Simulation summary

MACE-MPA-0 (machine-learned potential) gives TaSi7C8 [R3m, rhombohedral] (remark: without LO-TO splitting) a highest-frequency Γ mode without LO–TO splitting of 861 1/cm.
r2SCAN gives CaMg2Bi2 [P-3m1] (+3% uniaxial strain along [0001]) (remark: without LO-TO splitting) a highest-frequency Γ mode without LO–TO splitting of 234 1/cm.
AM05 predicts that Ta2PSbS2 [Cm, monoclinic] (remark: without LO-TO splitting) has a highest-frequency Γ mode without LO–TO splitting of 393 1/cm.
SevenNet-l3i5+D3(BJ) (machine-learned potential) gives the scandium lutetium yttrium oxide ScLuY2O6 [I-42m, tetragonal] (remark: without LO-TO splitting) a highest-frequency Γ mode without LO–TO splitting of 859 1/cm.
SevenNet-0+D3(BJ) (machine-learned potential) predicts that the sodium niobium oxide Na2Nb4O11 [C2/m, monoclinic] (remark: without LO-TO splitting) has a highest-frequency Γ mode without LO–TO splitting of 946 1/cm.
Experimentally, unstrained SrTiO3 (cubic perovskite, Pm-3m) has a highest zone-centre phonon of 546 cm⁻¹ (earlier experimental reports). PBEsol gives cubic SrTiO3 (uniaxial strain ε = -2.4% along [110]) (remark: without LO-TO splitting) a highest-frequency Γ mode without LO–TO splitting of 569 1/cm.
PBEsol gives the scandium strontium niobium oxide ScSr2NbO6 [P4/mmm, tetragonal] (remark: without LO-TO splitting) a highest-frequency Γ mode without LO–TO splitting of 784 1/cm.
As measured, unstrained CdSe (zincblende, F-43m) has a zone-centre TO phonon of 169 cm⁻¹ (300 K). bond-order (force field) predicts that zinc blende CdSe (-1% (001) biaxial strain) (remark: without LO-TO splitting) has a highest-frequency Γ mode without LO–TO splitting of 231 1/cm.
PET-MAD-S 1.6 (machine-learned potential) gives B2NP [R3m, rhombohedral] (+1% (0001) biaxial strain) (remark: without LO-TO splitting) a highest-frequency Γ mode without LO–TO splitting of 1006 1/cm.
PBE+D3(BJ) predicts that the beryllium bismuth chloride Be2BiCl [P3m1, trigonal] (remark: without LO-TO splitting) has a highest-frequency Γ mode without LO–TO splitting of 419 1/cm.
MACE-MPA-0 (machine-learned potential) gives anduoite (RuAs2) (remark: without LO-TO splitting) a highest-frequency Γ mode without LO–TO splitting of 262 1/cm.
MACE-MPA-0 (machine-learned potential) predicts that the Au-Ag-Sn compound Au3Ag3Sn2 [P-6m2, hexagonal] (remark: without LO-TO splitting) has a highest-frequency Γ mode without LO–TO splitting of 126 1/cm.